Computed values

We ran PBEsol+SOC on Co₂GaTa in Fm3̄m (-1.2% equibiaxial strain in (001)) and found that its magnetization M is 0.5 μB/atom.
When Al₄AsNP₂ in Pmm2 (uniaxial strain ∥ [001]: +1%, transverse dimensions constant) is calculated with HSE, the calculated direct band gap is 1.502 eV.
We ran r²SCAN on PbSn in P6̄m2 and found that its DOS near EF (about ±0.2 eV) is 0.150 states/eV per atom and its average Fermi velocity is 4.013 10⁵ m/s.
When HfW2TiO8 in Cmmm is calculated with HSE, the calculated bandgap energy is 0.0 eV.
When RhGeO4 in Cmmm (+2% uniaxial strain along [010]) is calculated with MACE-MPA-0 (machine-learned potential), the cell volume per atom is 11 Å3/atom.
When GeIr in P4/nmm is calculated with r²SCAN, the crystal density is 14.52 g/cm3, the average nearest-neighbor distance is 2.518 Å, the lattice parameter along the a axis is 3.394 Å, the cell parameter along the c axis is 5.258 Å and the Ir-site bond length averaged over the 10 nearest neighbours is 2.774 Å.
When AsCsO₃ in Pmmn is calculated with r²SCAN, the formation energy is -1.4 eV atom⁻¹.
We ran GGA-PBEsol on In2Al2N3As in Pmm2 (on the lattice of Ga2Al2N3As) (remark: without LO-TO splitting) and found that its top zone-centre optical mode is 763 cm⁻¹.
We ran LDA on NaRhSe₂ in R3̄m and found that its formation energy is -0.7 eV atom⁻¹.
We ran mBEEF on CGa₃N₃Sn in Pm and found that its harmonic mean of the directional hole effective masses is 0.358 mₑ.
When SrPtAs in I41md is calculated with AM05, the DOS near EF (about ±0.2 eV) is 0.389 states/eV per atom and the ΔE relative to P63/mmc is -13.07 meV atom⁻¹.
Experiment gives unstrained HfS2 (P-3m1) a highest zone-centre phonon of 336 cm⁻¹ (single crystal, Raman scattering). When 1T-hafnium disulfide in P3̄m1 (uniaxial strain ε = +3.6% along [11̄00]) is calculated with r²SCAN+D3(BJ) (remark: without LO-TO splitting), the top zone-centre optical mode is 331 cm⁻¹.
When F₂Fe₂OPb₂S₂ in I4/mmm (-3% equibiaxial strain in (001)) is calculated with r²SCAN, the magnetization M is 0.9 μB/atom.
When MgNb₂Rh₃ in P4/mmm is calculated with optB88-vdW, the DOS near EF (about ±0.2 eV) is 0.920 states/eV per atom.
We ran r²SCAN on AlNaO₆Pb₂ in R3 and found that its lowest Γ-point phonon frequency excluding acoustic modes (imaginary reported as negative) is 125.0 cm⁻¹.
We ran WC on CLa₂ in P3̄m1 and found that its DOS near EF (about ±0.2 eV) is 0.771 states/eV per atom and its average Fermi velocity is 3.392 10⁵ m/s.
When CuTa₂W in Fm3̄m is calculated with GGA-PBEsol, the formation energy is 0.1 eV atom⁻¹.
We ran r²SCAN on NiPt₂Ru₃ in P4/mmm (under biaxial strain of +1.5% in the (100) plane, other dimensions fixed) and found that its DOS near EF (about ±0.2 eV) is 1.262 states/eV per atom, its strain energy is 12.42 meV atom⁻¹ and its average in-plane stress (tensile positive) is 9.261 GPa.
When GeLa₂Zn₃ in Pmm2 is calculated with HSE, the formation energy is -0.6 eV atom⁻¹.
When CSi₄Sn in Cm is calculated with GGA-PBEsol, the DOS near EF (about ±0.4 eV) is 0.223 states/eV per atom and the largest normal-mode wavenumber at the simulation cell's Brillouin-zone center is 702.9 cm⁻¹.
We ran GGA-PBEsol on IrMo₂ in I4/mmm and found that its cell volume per atom is 15 Å3/atom.
When InNY₃ in Pm3̄m (+1.5% equibiaxial strain in (001)) is calculated with r²SCAN+SOC, the DOS near EF (about ±0.2 eV) is 0.411 states/eV per atom, the strain energy is 6.210 meV atom⁻¹ and the average in-plane stress (tensile positive) is 2.888 GPa.
We ran r²SCAN on silicon carbide in I2₁2₁2₁ (under biaxial strain of +1% in the (001) plane, other dimensions fixed) and found that its average nearest-neighbor distance is 1.815 Å, its distance from silicon to the closest atom in its first coordination shell is 1.927 Å and its largest Si–ligand distance in the first coordination shell is 2.233 Å.
When AlAsBiIn in Pmm2 is calculated with GGA-PBEsol, the formation energy is -0.1 eV atom⁻¹.